DFT results

Q: What does r2SCAN meta-GGA give for Cd substituting for Pd in BaCa3Pd in Pm-3m (1 in 8)?
A: The lattice constant a is 5.838 Å, the mean distance from the doped site to its 6 nearest neighbours is 3.069 Å and the change in volume per atom is 2.201 %.

Task: estimate the HISS result for WPt$_9$In$_2$ in P4/mmm.
Answer: density of states within about 0.4 eV of the Fermi level 0.315 states/eV per atom

Q: What does r2SCAN meta-GGA give for a (0001)-oriented slab of VSn$_2$ (approx. thickness 7 Å, Al instead of the outermost Sn)?
A: The density of states within about 0.2 eV of the Fermi level is 0.703 states/eV per atom, the spin polarisation near the Fermi level is 20.12 % and the largest spin moment on one atom is 2.883 μB.

Q: What does DFT (PBEsol) give for the Ti$_2$VO$_4$(100) surface in Fdd2 (7.1 Å thick)?
A: The density of states within about 0.2 eV of the Fermi level is 0.556 states/eV per atom, the spin polarisation near the Fermi level is 10.19 % and the largest spin moment on one atom is 1.569 μB.

Task: estimate the LC-ωPBE result for a platinum dopant on a selenium site (site 2 of 2) in 2H ε-gallium monoselenide (site fraction 1/16).
Answer: theoretical widest gap near the Fermi level 5.391 eV and theoretical gap between filled and empty levels 5.391 eV
Experiment gives undoped GaSe (layered bulk, P-6m2) a band gap of 2.1 eV (photoluminescence).

Task: estimate the HSE06 hybrid DFT result for the SrScPt$_2$Zn(100) surface in I$\bar{4}$m2 (6.3 Å thick).
Answer: theoretical band gap 0.00 eV

Task: estimate the PET-OMat-S (machine-learned potential) result for a neutral palladium vacancy defect (site 2 of 3) in Mg$_4$NbPd$_5$ in P4/mmm (40-site supercell, all Δμ = 0 relative to the elemental phases).
Answer: defect formation energy 2.19 eV

Task: estimate the r2SCAN meta-GGA result for the YPdAs(11$\bar{2}$0) surface in P6$_3$mc (6.4 Å thick).
Answer: ionization energy 4.20 eV

Task: estimate the DFT (PBEsol) result for the LiBaP(11$\bar{2}$0) surface in P$\bar{6}$m2 (17.5 Å thick).
Answer: ionization energy 2.73 eV

Task: estimate the Stillinger-Weber (force field) result for the ordered Cd$_{0.25}$Zn$_{0.75}$S$_{0.75}$Se$_{0.25}$(010) surface in Cm (9.8 Å thick).
Answer: surface energy 1.04 J/m2

Task: estimate the rMS-RPBEl result for AlInGa4SeS5 in Cm, monoclinic (remark: doubtful: it includes the strain energy of another functional's geometry).
Answer: energy of formation -0.58 eV/atom

Q: What does r2SCAN meta-GGA give for the Ti$_6$Pb$_2$O(10$\bar{1}$0) surface in P$\bar{3}$m1 (20.6 Å thick)?
A: The density of states within about 0.2 eV of the Fermi level is 0.962 states/eV per atom.

Task: estimate the DFT (PBEsol) result for MgLaCu$_2$Al in I$\bar{4}$m2.
Answer: density of states within about 0.2 eV of the Fermi level 0.783 states/eV per atom

Task: estimate the r2SCAN meta-GGA result for the BaCu$_2$Al(10$\bar{1}$0) surface in R$\bar{3}$m (7.4 Å thick).
Answer: work function 3.35 eV

Q: What does DFT-LDA give for a (100) slab of SrZnO$_2$ (strontium zincate) in Pnma (5.8 Å thick) (remark: doubtful: the cells may differ in a second way, such as a distortion that only some of them made, so their differences needn't come from the stated change)?
A: The electron affinity is 3.21 eV.

Q: What does SevenNet-0 (machine-learned potential) give for the ordered In$_{0.6}$Ga$_{0.4}$As$_{0.4}$Sb$_{0.6}$(100) surface in I$\bar{4}$m2 (8.7 Å thick)?
A: The surface energy is 0.35 J/m2.